DFT results

Calculations on VNbCN (P-3m1, no. 164) with r²SCAN yield a magnetic moment of 0.0 μB per atom.
With r2SCAN+U, we obtain for CrPbSiO₅ (P-1, no. 2) a magnetic moment of 0.2 μB per atom.
Calculations on Ag2HgSiPo4 (I-4) with r2SCAN+rVV10 yield a magnetic moment of 0.0 μB per atom.
Calculations on BeF₂ (P6₁, no. 169) with r²SCAN yield a magnetic moment of 0.0 μB per atom.
Calculations on Ga₂Pt₃IrSc₂ (Pn-3m, no. 224) with GGA-PBE yield a magnetic moment of 0.0 μB per atom.
Calculations on Au₂EuF₈ (I422, no. 97) with r²SCAN yield a magnetic moment of 0.6 μB per atom.
With r²SCAN, we obtain for Ho3TaN4 (Pm-3m) (remark: 4f moments left out) a magnetic moment of 0.0 μB per atom.
With r2SCAN+U, we obtain for Co3Fe8O16 (P2) a magnetic moment of 0.2 μB per atom.
With GGA-PBE, we obtain for ZrCuTlS₃ (Cmcm, no. 63) a magnetic moment of 0.0 μB per atom.
Calculations on FeLi₂SiO₄ (P2₁, no. 4) with HSE yield a magnetic moment of 0.0 μB per atom.
Calculations on TcCl₃ (P-62m, no. 189) with r2SCAN+rVV10 yield a magnetic moment of 0.0 μB per atom.
With r2SCAN+D4, we obtain for HfNCl (R-3m) a magnetic moment of 0.0 μB per atom.
With r2SCAN+rVV10, we obtain for InCuRb₂Br₆ (I4/m, no. 87) a magnetic moment of 0.0 μB per atom.
With r²SCAN, we obtain for Cd2NiO4 (Fd-3m) (remark: the magnetic order is undecided) a magnetic moment of 0.6 μB per atom.
Calculations on Cs₃BO₃ (P6₃/mmc, no. 194) with GGA-PBE yield a magnetic moment of 0.0 μB per atom.
Experimentally, NaFeO2 (R-3m) has a saturation moment per atom of 1.25 μB (in a saturating field, pulsed-field magnetization to 25 T). With r2SCAN+rVV10, we obtain for NaFeO2 (Pna21) a magnetic moment of 0.0 μB per atom.